First-principles data

1. CaZnO2 (Pmc21): HSE06 (remark: without LO-TO splitting) highest optical phonon frequency at Γ 559 cm-1
2. α-quartz GeO2 (P3121): HSE06 (remark: without LO-TO splitting) highest optical phonon frequency at Γ 971 cm-1; vs expt.: highest zone-centre phonon 960 cm⁻¹ (Raman)
3. thortveitite (Sc2Si2O7) (C2/m, #12): HSE06 (remark: without LO-TO splitting) highest optical phonon frequency at Γ 1162 cm-1
4. CaHfBr6 (P-31m): PBE0 (remark: without LO-TO splitting) highest optical phonon frequency at Γ 257 cm-1